With HSE06 hybrid DFT, we obtain for N substituting for O (site 4 of 6) in Mg3GaAlO6 (space group R3m) (1 in 24) a computed occupied-unoccupied gap of 2.737 eV, a net spin magnetisation per cell of 1 μB and a maximum local spin moment of 0.599 μB.
Calculations on tetragonal IrPt (space group P4/mmm) with PW91 yield a ρ0λ along c of 3.659 10⁻¹⁶ Ω m².
With HSE06@PBE, we obtain for a (0001) slab of alpha-quartz GeO₂ (9.4 Å film) a computed Eg (direct) of 4.925 eV. In experiments on bulk GeO2 (hexagonal, quartz type, P3121), the band gap is 6.6 eV.
With r2SCAN meta-GGA, we obtain for a (100) slab of D023-ZrGa₃ (space group I4/mmm) (6.0 Å film) a D(E) averaged from about 0.2 eV below to about 0.2 eV above EF of 0.381 states/eV per atom.
Calculations on the (010) surface of ZrTiSi4 (space group Pmmn) (3.6 Å film) with DFT-LDA yield an E_vac − EF of 4.39 eV.
Calculations on the (100) surface of MgSb2O6 (space group P42/mnm) (4.7 Å film) with DFT (PBEsol) yield a CBM depth below vacuum of 6.23 eV.
With DFT (PBEsol), we obtain for Zr-site Nb in rhombohedral CdZrO₃ (space group R3c) (1 in 6) a unit-cell parameter a of 5.572 Å, a c of 14.28 Å, a mean dopant-site bond length (CN = 6) of 2.012 Å and a relative change in volume per atom of -0.799 %.
Calculations on a (100) slab of orthorhombic PtNiGe (space group Pmmn) (4.2 Å film) with DFT (PBE) (remark: doubtful) yield a D(E) averaged from about 0.2 eV below to about 0.2 eV above EF of 0.638 states/eV per atom.
Calculations on a 2D form of 3R-MoSSe (3 layers) with r²SCAN+rVV10 (remark: doubtful) yield a CBM depth below vacuum of 3.86 eV.
With rev-vdW-DF2, we obtain for a sheet of WSSe (space group Imm2) (2 layers) an ionization potential of 5.11 eV.
Calculations on monoclinic Mg₅Zn₂O₇ (space group C2/m) with DFT (PBEsol) yield an E_f of -2.37 eV/atom.
With TPSS, we obtain for a 2D form of monoclinic ordered SnS₀.₅Se₁.₅ (space group Cm) (3 layers) a directional harmonic mean hole mass ⟨1/mh*⟩⁻¹ of 0.380 m0.
With r2SCAN meta-GGA, we obtain for In-site Al (site 3 of 4) in monoclinic ordered In₀.₈Ga₀.₂As₀.₄Sb₀.₆ (space group Cm) (1 in 12) a substitutional energy of -0.17 eV.
With DFT (PBE), we obtain for monoclinic LuZrAu₄ (space group C2/m) a unit-cell parameter a of 9.598 Å, a b lattice parameter of 3.657 Å, a c of 7.248 Å, a crystal density of 14.85 g/cm3, a mean nearest-neighbor separation of 2.936 Å and a conventional unit cell angle β of 112.1 deg.
Calculations on a (100) slab of orthorhombic RhCo (space group Pmmn) (6.5 Å film) with r2SCAN meta-GGA yield a net spin moment of 1.51 Bohr magnetons per atom.
With DFT (PBE), we obtain for a (010) slab of monoclinic CdBiO₂Br (space group P2₁/m) (6.3 Å film) a computed bandgap of 2.92 eV. Experimentally, CdBiO2Br (alloy, I4/mmm) has a band gap of 2.76 eV (nanostructure, diffuse reflectance).